Formula  Symmetry  Method  Remark  Result  experiment
NdSBr  P21/c  r²SCAN  -  formation energy per atom -2.3 eV/atom  -
HgP2N4  Ama2  HSE  -  computed VBM–CBM gap 3.2 eV  -
AcSnN  P21/c  r2SCAN+rVV10  -  V/N 24 A^3/atom  -
Sc3Zr5Co4Si8  Pm  PBEsol, at 300 K with vibrations  -  PBEsol volume at room temperature including vibrational effects 15.81 A^3/atom  -
alpha-BaAl2Ge2  -  r²SCAN  -  V/N 24 A^3/atom  volume = 23.98 Å³/atom (diffraction)
HfCoNi2Be2  Cmmm  r²SCAN  -  formation energy per atom -0.4 eV/atom  -
NbMn6Ge6  P6/mmm  r²SCAN  the magnetic order is undecided  largest atomic magnetic moment 2.42 μB; J_s 0.00 T; absolute value of the spin polarization at E_F 0.0 %; energy by which FM order is favored over the best competing order -2 meV per magnetic atom  -
LaRuNH2  P4/mmm  r²SCAN  -  formation energy per atom -0.7 eV/atom  -
(C2H4O2)2(Cl2)  P-1  r2SCAN+D4  -  formation energy per atom -0.5 eV/atom  -
rubidium hexachlorotechnetate(IV)  Fm-3m  r2SCAN+rVV10  -  density ρ 3.33 g/cm³; energy relative to competing phases -161 meV/atom; atomization energy per atom 3.55 eV/atom  -
Li5Mo3O8  R3m  r²SCAN  -  largest atomic magnetic moment 0.16 μB; J_s 0.08 T; energy by which FM order is favored over the best competing order 0.0 meV per magnetic atom  -
CsTiBr4  Cmcm  r2SCAN+U+rVV10  -  density ρ 4.03 g/cm³; energy relative to competing phases 101 meV/atom  -